1. TaMoFe4 (space group P-3m1): DFT-PBEsol (remark: doubtful) magnetic moment per atom 0.31 μ_B/atom
2. LaNi<sub>4</sub>Ag (space group F-43m), at the lattice parameters of LaPt<sub>4</sub>Ag: SCAN magnetic moment per atom 0.29 μ_B/atom
3. VSn<sub>3</sub>Se<sub>8</sub> (space group P-3m1): r2SCAN+D3(BJ) magnetic moment per atom 0.12 μ_B/atom
4. D019 MoCo<sub>3</sub>: DFT (LDA) magnetic moment per atom 0.00 μ_B/atom
5. MnFe<sub>2</sub>Al<sub>3</sub> (space group P4/mmm): DFT-PBEsol magnetic moment per atom 0.53 μ_B/atom
6. NiMoCl<sub>6</sub> (space group R-3): SOGGA magnetic moment per atom 0.00 μ_B/atom
7. Fe<sub>2</sub>Ir<sub>2</sub>Pd<sub>3</sub> (space group R3m), at the lattice parameters of Fe<sub>2</sub>Co<sub>2</sub>Pd<sub>3</sub>: DFT-r2SCAN magnetic moment per atom 1.08 μ_B/atom
8. fct CoPt, 120° spin-spiral state: DFT (LDA) magnetic moment per atom 0.00 μ_B/atom; vs experiment: CoPt (P4/mmm): net moment 1.2 μB/atom
9. Fe6N (space group P-31m): DFT-PBEsol magnetic moment per atom 1.66 μ_B/atom
10. FeNi<sub>9</sub>Cu<sub>2</sub> (space group P4/mmm): mTASK magnetic moment per atom 0.79 μ_B/atom
11. Ag<sub>2</sub>NiGeSe<sub>4</sub> (space group I-4), FM ordering: BLYP magnetic moment per atom 0.10 μ_B/atom
12. C15 NpRu<sub>2</sub>: SOGGA11 magnetic moment per atom 0.84 μ_B/atom
13. CrPd3 (space group I4/mmm), at 10 GPa: LAK magnetic moment per atom 0.84 μ_B/atom
14. Fe<sub>3</sub>Pd<sub>5</sub> (space group Cmmm), FM ordering: DFT-r2SCAN magnetic moment per atom 1.45 μ_B/atom
15. Li<sub>3</sub>CrO<sub>8</sub> (space group I-42m): DFT-PBEsol magnetic moment per atom 0.08 μ_B/atom
16. Ba<sub>4</sub>NiNbO<sub>8</sub> (space group Cmmm): DFT-PBEsol magnetic moment per atom 0.07 μ_B/atom
17. Eu<sub>2</sub>InBi<sub>5</sub> (space group I4/mmm): MS-PBEl (remark: not the ground state) magnetic moment per atom 1.71 μ_B/atom
18. MoMnAs (space group P4/nmm), uniaxial strain ε = +1.5% along [100]: DFT-PBEsol magnetic moment per atom 0.00 μ_B/atom
19. FeIrMnGa (space group F-43m): optB88-vdW magnetic moment per atom 1.50 μ_B/atom
20. Cu2RhCo4Ni (space group P4/mmm): LDA (VWN) magnetic moment per atom 1.00 μ_B/atom
21. Ca<sub>3</sub>NiN<sub>3</sub> (space group Cmcm): DFT-HSE06 magnetic moment per atom 0.14 μ_B/atom
22. Hf<sub>4</sub>Mn (space group Ibam): DFT-PBEsol magnetic moment per atom 0.13 μ_B/atom
23. Mn<sub>5</sub>Ge (space group R32): DFT-r2SCAN (remark: not the ground state) magnetic moment per atom 2.99 μ_B/atom
24. Fe<sub>2</sub>Pt<sub>3</sub>Pd<sub>7</sub> (space group C2/m), shear strain of +3.6% between the [010] and [100] directions: DFT-HSE06 magnetic moment per atom 0.90 μ_B/atom
25. MnB<sub>2</sub>GeO<sub>6</sub> (space group R-3), magnetic moments reversed on every other (10-11) plane: DFT-HSE06 magnetic moment per atom 0.00 μ_B/atom
26. NpIr<sub>2</sub>Si<sub>2</sub> (space group P4/nmm), uniaxial strain ε = +1.5% along [001]: DFT-PBEsol (remark: not the ground state) magnetic moment per atom 0.69 μ_B/atom
27. Ru2FeAl (space group Fm-3m), -1.6% biaxial strain in the (110) plane: DFT-PBEsol (remark: not the ground state) magnetic moment per atom 0.74 μ_B/atom
28. MnCu<sub>4</sub>Hg<sub>5</sub> (space group P4/mmm), -1.2% (001) biaxial strain: DFT-r2SCAN magnetic moment per atom 0.41 μ_B/atom
29. Mg<sub>2</sub>Al<sub>2</sub>FeS<sub>6</sub> (space group C2/m): DFT-r2SCAN magnetic moment per atom 0.36 μ_B/atom
30. L12 Fe<sub>3</sub>Pt (space group Pm-3m): PBEsol+SOC magnetic moment per atom 2.01 μ_B/atom; vs experiment: saturation moment per atom 2.24 μB (Cu3Au type, 0 K, ordered state)
31. HfTa<sub>2</sub>TiO<sub>8</sub> (space group P2/m), under 2.5 GPa pressure: TASK magnetic moment per atom 0.17 μ_B/atom
32. Hf<sub>3</sub>VCo<sub>4</sub> (space group P4/mmm): HSEsol magnetic moment per atom 0.65 μ_B/atom